Simulation summary

formula  space group  system  theory  theoretical lowest direct band-gap energy E_dir [eV]  experimental value
BaBiLi  P-62m  -  PBE  0.521  -
Pb2S2SnTe  P3m1  -  HSE03  0.601  -
Sb2Se2Te  R3m  sheet, 3L  HSE06  0.240  -
Bi2O4Sr  C2/m  sheet, 2L  PBE+D3(BJ)  2.622  -
PbS2Sn(110) slab  P4/mmm  5.9 Å thin film  vdW-DF-cx  1.381  -
beta-Si3N4  P63/m  -  HSE06@PBE  6.032  Si3N4 (c (cubic), Fd-3m): band gap = 4.8 eV
Pb2SSe  P3m1  (11-20) surface, 6.3 Å film  PBEsol  0.585  bulk PbS0.5Se0.5 (alloy, Fm-3m): band gap = 0.33 eV (300 K)
Al2NP(11-20) slab  R3m  5.2 Å thin film  HSE06  1.662  -
AlInSb2  R3m  -  PBE0@PBE  1.384  -
CdCl2-type CdBr2  R-3m  sheet, 1 layer  HSEsol  4.471  bulk CdBr2 (R-3m): band gap = 4.5 eV
beta-Ge3N4(0001) slab  -  4.6 Å thin film  HSE06@PBE  1.506  -
Al2O3  -  (0001) film, t ≈ 9 Å, outermost Al atoms replaced with Ga  HSE06  5.600  -
S2Sn(110) slab  I-42d  13.6 Å thin film  HSE06@PBE  2.616  bulk S2Sn (CdI2 type, P-3m1): smallest direct gap = 2.88 eV (single crystal, forbidden direct transitions, optical absorption)
GeO4Si  I4_1md  -  HSE06@PBE  4.986  -
4H-Ge  P63/mmc  (0001) surface, 6.6 Å film, hydrogen-capped  PBEsol  0.696  -
GaInSSe  R3m  sheet, 3L  HSE06  1.892  -
F4MgZn(100) slab  Cmmm  13.4 Å thin film  HSE06@PBE  6.692  -
BC8 Si(001) slab  -  hydrogen-terminated film, 10.0 Å thick  HSE06  0.945  bulk Si (Ia-3): band gap = 0.03 eV (far-infrared transmission)
molybdomenite (O3PbSe)  -  (001) facet, 6.4 Å thin film  PBE  3.839  bulk O3PbSe (P21/m): band gap = 3.17 eV
scheelite-type O4VY(001) slab  -  8.3 Å thin film  r2SCAN  3.088  bulk O4VY (I41/amd): band gap = 3.8 eV
Bi2SSe2  R-3m  sheet, 2L  HSE06@PBE  0.904  -
AlGaPSb  -  (11-20) film, ca. 8 Å thick, in the ordered crystal's own setting, outermost Sb sites occupied by N  HSE06@PBE  2.046  -
GaS  R-3m  -  LDA  1.260  GaS (3-layer polytype, R-3m): band gap = 2.55 eV (film, room-temperature photoluminescence)
AgGe2InO6(11-20) slab  R-3  7.8 Å thin film  HSE06@PBE  2.598  -
Ge2SeSnTe2(11-20) slab  P3m1  6.3 Å thin film  HSE06@PBE  1.207  -
InSb  -  (110) film, about 12 Å thick  HSE06@PBE  1.115  -
AlGaO3(0001) slab  R-3  8.8 Å thin film  GLLB-SC  6.681  AlGaO3 (alloy, R-3c): band gap = 6.45 eV (film, XPS energy-loss onset)
InGaSe2  Cm  sheet, 2 layers  HSE06@PBE  1.901  -
Li6O6Te(10-11) slab  R-3  15.0 Å thin film  HSE06@PBE  4.360  -
MgO(001) slab  -  6.3 Å thin film  LDA  3.904  bulk MgO (rock salt, Fm-3m): band gap = 7.83 eV
AlAs2Sc(11-20) slab  R-3m  7.6 Å thin film  PBE  0.257  -
HfO4Ti(100) slab  Pmn2_1  3.9 Å thin film  PBEsol  4.216  -